Calculated properties

When CdSe (hexagonal, P63mc) is measured, the thermal conductivity is 6.9 W/(m K) (single crystal, along c, undoped). When CdSe (hexagonal, point group 6mm, P63mc) is measured, the thermal conductivity is 6.2 W/(m K) (single crystal, in the basal plane, 293 K). According to r2SCAN+rVV10, zinc-blende CdSe in #216 has a r2SCAN-BTE κl ∥ a at 300 K of 7.07 W m⁻¹ K⁻¹, a BTE-calculated b-direction phonon thermal conductivity κph at 300 K in r2SCAN of 7.07 W m⁻¹ K⁻¹, a phonon thermal conductivity along the c axis at 300 K from r2SCAN Boltzmann transport calculations of 7.07 W m⁻¹ K⁻¹, a phonon mean free path at 50% cumulative lattice thermal conductivity at 300 K (BTE, r2SCAN) of 145.5 nm, an isotopically pure average lattice thermal conductivity at 300 K (r2SCAN, BTE) of 7.30 W m⁻¹ K⁻¹ and a relative weight of four-phonon processes in the scattering of heat-conducting phonons at 300 K (r2SCAN Boltzmann transport) of 42.0 %. At the r2SCAN+rVV10 level, trigonal Na2Sn4O9 in #165 shows a r2SCAN-BTE κl ∥ a at 300 K of 9.73 W m⁻¹ K⁻¹, a BTE-calculated b-direction phonon thermal conductivity κph at 300 K in r2SCAN of 9.73 W m⁻¹ K⁻¹, a phonon thermal conductivity along the c axis at 300 K from r2SCAN Boltzmann transport calculations of 9.44 W m⁻¹ K⁻¹, a phonon mean free path at 50% cumulative lattice thermal conductivity at 300 K (BTE, r2SCAN) of 78.7 nm, an isotopically pure average lattice thermal conductivity at 300 K (r2SCAN, BTE) of 9.82 W m⁻¹ K⁻¹ and a relative weight of four-phonon processes in the scattering of heat-conducting phonons at 300 K (r2SCAN Boltzmann transport) of 3.4 %. In the lab, ZnSnP2 (I-42d) shows a thermal conductivity of 4.2 W/(m K) (polycrystal, 300 K, flash thermal diffusivity). At the r2SCAN meta-GGA level, chalcopyrite ZnSnP2 in I-42d shows a r2SCAN-BTE κl ∥ a at 300 K of 37.75 W m⁻¹ K⁻¹, a BTE-calculated b-direction phonon thermal conductivity κph at 300 K in r2SCAN of 37.75 W m⁻¹ K⁻¹, a phonon thermal conductivity along the c axis at 300 K from r2SCAN Boltzmann transport calculations of 38.78 W m⁻¹ K⁻¹, a phonon mean free path at 50% cumulative lattice thermal conductivity at 300 K (BTE, r2SCAN) of 406.8 nm, an isotopically pure average lattice thermal conductivity at 300 K (r2SCAN, BTE) of 43.48 W m⁻¹ K⁻¹ and a relative weight of four-phonon processes in the scattering of heat-conducting phonons at 300 K (r2SCAN Boltzmann transport) of 14.7 %. According to r2SCAN meta-GGA, orthorhombic ZrTi2N4 in #63 (remark: without scattering by electrons; metallic, and in good metals electrons carry most of the heat; the lattice part leaves out scattering by electrons, so may be too high) has a r2SCAN-BTE κl ∥ a at 300 K of 13.42 W m⁻¹ K⁻¹, a BTE-calculated b-direction phonon thermal conductivity κph at 300 K in r2SCAN of 5.86 W m⁻¹ K⁻¹, a phonon thermal conductivity along the c axis at 300 K from r2SCAN Boltzmann transport calculations of 5.51 W m⁻¹ K⁻¹, an isotopically pure average lattice thermal conductivity at 300 K (r2SCAN, BTE) of 8.34 W m⁻¹ K⁻¹ and a LTC in the direction of easiest heat flow at 300 K from the phonon Boltzmann equation at the r2SCAN level of 13.42 W m⁻¹ K⁻¹. According to r2SCAN+rVV10, trigonal Mg2In2SeS4 in #164 has a r2SCAN-BTE κl ∥ a at 300 K of 9.04 W m⁻¹ K⁻¹, a BTE-calculated b-direction phonon thermal conductivity κph at 300 K in r2SCAN of 9.04 W m⁻¹ K⁻¹, a phonon thermal conductivity along the c axis at 300 K from r2SCAN Boltzmann transport calculations of 1.59 W m⁻¹ K⁻¹, a phonon mean free path at 50% cumulative lattice thermal conductivity at 300 K (BTE, r2SCAN) of 41.9 nm, an isotopically pure average lattice thermal conductivity at 300 K (r2SCAN, BTE) of 6.62 W m⁻¹ K⁻¹ and a relative weight of four-phonon processes in the scattering of heat-conducting phonons at 300 K (r2SCAN Boltzmann transport) of 10.4 %. According to r2SCAN meta-GGA, monoclinic BeSiAsP in #9 has a r2SCAN-BTE κl ∥ a at 300 K of 74.59 W m⁻¹ K⁻¹, a BTE-calculated b-direction phonon thermal conductivity κph at 300 K in r2SCAN of 74.74 W m⁻¹ K⁻¹, a phonon thermal conductivity along the c axis at 300 K from r2SCAN Boltzmann transport calculations of 79.80 W m⁻¹ K⁻¹, a phonon mean free path at 50% cumulative lattice thermal conductivity at 300 K (BTE, r2SCAN) of 557.2 nm, an isotopically pure average lattice thermal conductivity at 300 K (r2SCAN, BTE) of 76.61 W m⁻¹ K⁻¹ and a relative weight of four-phonon processes in the scattering of heat-conducting phonons at 300 K (r2SCAN Boltzmann transport) of 5.3 %. At the r2SCAN meta-GGA level, Zn2PI in I-42d shows a r2SCAN-BTE κl ∥ a at 300 K of 1.07 W m⁻¹ K⁻¹, a BTE-calculated b-direction phonon thermal conductivity κph at 300 K in r2SCAN of 1.07 W m⁻¹ K⁻¹, a phonon thermal conductivity along the c axis at 300 K from r2SCAN Boltzmann transport calculations of 1.15 W m⁻¹ K⁻¹, a phonon mean free path at 50% cumulative lattice thermal conductivity at 300 K (BTE, r2SCAN) of 7.1 nm, an isotopically pure average lattice thermal conductivity at 300 K (r2SCAN, BTE) of 1.10 W m⁻¹ K⁻¹ and a relative weight of four-phonon processes in the scattering of heat-conducting phonons at 300 K (r2SCAN Boltzmann transport) of 26.8 %. According to r2SCAN+rVV10, hexagonal AlSe in #194 has a r2SCAN-BTE κl ∥ a at 300 K of 35.19 W m⁻¹ K⁻¹, a BTE-calculated b-direction phonon thermal conductivity κph at 300 K in r2SCAN of 35.19 W m⁻¹ K⁻¹, a phonon thermal conductivity along the c axis at 300 K from r2SCAN Boltzmann transport calculations of 1.99 W m⁻¹ K⁻¹, a phonon mean free path at 50% cumulative lattice thermal conductivity at 300 K (BTE, r2SCAN) of 100.0 nm, an isotopically pure average lattice thermal conductivity at 300 K (r2SCAN, BTE) of 27.60 W m⁻¹ K⁻¹ and a relative weight of four-phonon processes in the scattering of heat-conducting phonons at 300 K (r2SCAN Boltzmann transport) of 11.0 %. According to r2SCAN meta-GGA, orthorhombic PbGa2O4 in #40 has a r2SCAN-BTE κl ∥ a at 300 K of 1.18 W m⁻¹ K⁻¹, a BTE-calculated b-direction phonon thermal conductivity κph at 300 K in r2SCAN of 1.32 W m⁻¹ K⁻¹, a phonon thermal conductivity along the c axis at 300 K from r2SCAN Boltzmann transport calculations of 1.16 W m⁻¹ K⁻¹, a phonon mean free path at 50% cumulative lattice thermal conductivity at 300 K (BTE, r2SCAN) of 3.6 nm, an isotopically pure average lattice thermal conductivity at 300 K (r2SCAN, BTE) of 1.22 W m⁻¹ K⁻¹ and a relative weight of four-phonon processes in the scattering of heat-conducting phonons at 300 K (r2SCAN Boltzmann transport) of 29.7 %. According to r2SCAN meta-GGA, rhombohedral LaBiO3 in #161 has a r2SCAN-BTE κl ∥ a at 300 K of 2.70 W m⁻¹ K⁻¹, a BTE-calculated b-direction phonon thermal conductivity κph at 300 K in r2SCAN of 2.70 W m⁻¹ K⁻¹, a phonon thermal conductivity along the c axis at 300 K from r2SCAN Boltzmann transport calculations of 2.33 W m⁻¹ K⁻¹, a phonon mean free path at 50% cumulative lattice thermal conductivity at 300 K (BTE, r2SCAN) of 17.0 nm, an isotopically pure average lattice thermal conductivity at 300 K (r2SCAN, BTE) of 2.58 W m⁻¹ K⁻¹ and a relative weight of four-phonon processes in the scattering of heat-conducting phonons at 300 K (r2SCAN Boltzmann transport) of 9.4 %. According to r2SCAN+rVV10, cubic HgCd3Te4 in #215 has a r2SCAN-BTE κl ∥ a at 300 K of 1.25 W m⁻¹ K⁻¹, a BTE-calculated b-direction phonon thermal conductivity κph at 300 K in r2SCAN of 1.25 W m⁻¹ K⁻¹, a phonon thermal conductivity along the c axis at 300 K from r2SCAN Boltzmann transport calculations of 1.25 W m⁻¹ K⁻¹, a phonon mean free path at 50% cumulative lattice thermal conductivity at 300 K (BTE, r2SCAN) of 14.0 nm, an isotopically pure average lattice thermal conductivity at 300 K (r2SCAN, BTE) of 1.25 W m⁻¹ K⁻¹ and a relative weight of four-phonon processes in the scattering of heat-conducting phonons at 300 K (r2SCAN Boltzmann transport) of 38.7 %. At the r2SCAN+rVV10 level, monoclinic MgZn3O4 in #8 shows a r2SCAN-BTE κl ∥ a at 300 K of 26.47 W m⁻¹ K⁻¹, a BTE-calculated b-direction phonon thermal conductivity κph at 300 K in r2SCAN of 31.41 W m⁻¹ K⁻¹, a phonon thermal conductivity along the c axis at 300 K from r2SCAN Boltzmann transport calculations of 25.63 W m⁻¹ K⁻¹, a phonon mean free path at 50% cumulative lattice thermal conductivity at 300 K (BTE, r2SCAN) of 99.0 nm, an isotopically pure average lattice thermal conductivity at 300 K (r2SCAN, BTE) of 30.21 W m⁻¹ K⁻¹ and a relative weight of four-phonon processes in the scattering of heat-conducting phonons at 300 K (r2SCAN Boltzmann transport) of 8.8 %.